DFT results

Task: estimate the PBE result for Pb2MgS2Se (P3m1).
Answer: directionally averaged hole effective mass (harmonic mean) 0.226 m0

Task: estimate the r2SCAN result for alpha-quartz silica (+2.4% biaxial strain in the (0001) plane) (remark: doubtful).
Answer: directionally averaged hole effective mass (harmonic mean) 3.481 m0

Q: What does r2SCAN give for strontium zirconium titanium oxide (Sr2ZrTiO6) (Fm-3m) (-1% biaxial strain in the (111) plane) (remark: doubtful)?
A: The directionally averaged hole effective mass (harmonic mean) is 1.228 m0.

Task: estimate the PBEsol result for sodium lithium niobium oxide (NaLiNb2O6) (R3) (-2.4% biaxial strain in the (0001) plane).
Answer: directionally averaged hole effective mass (harmonic mean) 2.342 m0, energy difference ΔE with respect to the unstrained lattice 9.615 meV per atom and average in-plane stress (tensile positive) -5.516 GPa

Measurements on CdGa2S4 (I-4) find a hole mass of 0.59 m_e (single crystal, 10 K, analysis of measured exciton spectra).
Task: estimate the SCAN result for defect chalcopyrite CdGa2S4 (I-4).
Answer: directionally averaged hole effective mass (harmonic mean) 0.527 m0

Task: estimate the PBE result for In8GeSiO16 (P-1) (at 2 GPa) (remark: doubtful).
Answer: directionally averaged hole effective mass (harmonic mean) 4.828 m0

Task: estimate the PBEsol result for PbFCl-type zirconium oxysulfide (+1.5% biaxial strain in the (001) plane, other dimensions held).
Answer: directionally averaged hole effective mass (harmonic mean) 0.469 m0

Q: What does RPBE give for yttrium gallium oxide (YGaO3) (P3m1) (remark: doubtful: it relaxed to a cell whose proportions differ from the given one's by over 8%)?
A: The directionally averaged hole effective mass (harmonic mean) is 2.067 m0, the modulus of rigidity (Hill average) is 25.13 GPa, the Young's modulus (Voigt–Reuss–Hill average) is 61.05 GPa, the elastic modulus C11 is 204.6 GPa and the elastic modulus C12 is 69.19 GPa.

Task: estimate the PBEsol result for pyrite-type platinum diphosphide.
Answer: directionally averaged hole effective mass (harmonic mean) 0.222 m0, modulus of rigidity (Hill average) 125.2 GPa, Young's modulus (Voigt–Reuss–Hill average) 310.0 GPa, elastic modulus C11 430.9 GPa and elastic modulus C12 79.83 GPa

Q: What does r2SCAN give for a 2D sheet of ordered InSe0.5S0.5?
A: The directionally averaged hole effective mass (harmonic mean) is 3.620 m0.

Q: What does PW91+U give for calcium metatantalate (P42/mnm)?
A: The directionally averaged hole effective mass (harmonic mean) is 2.658 m0.

Task: estimate the PBE result for ordered Cd0.25Zn0.75S (Cm) (at 12 GPa).
Answer: directionally averaged hole effective mass (harmonic mean) 0.465 m0

Task: estimate the r²SCAN+rVV10 result for GaAlAsSb (R3m).
Answer: directionally averaged hole effective mass (harmonic mean) 0.151 m0, modulus of rigidity (Hill average) 39.10 GPa, Young's modulus (Voigt–Reuss–Hill average) 97.79 GPa, elastic modulus C11 125.2 GPa and elastic modulus C12 39.28 GPa

Task: estimate the r2SCAN result for indium aluminum gallium telluride (In6AlGaTe8) (Amm2).
Answer: directionally averaged hole effective mass (harmonic mean) 0.373 m0

Task: estimate the r2SCAN result for lithium tantalum niobium oxide (Li2TaNbO6) (C2).
Answer: directionally averaged hole effective mass (harmonic mean) 1.601 m0

Q: What does PBEsol+SOC give for a 2D sheet of gallium aluminum oxide (GaAlO3)?
A: The directionally averaged hole effective mass (harmonic mean) is 4.794 m0.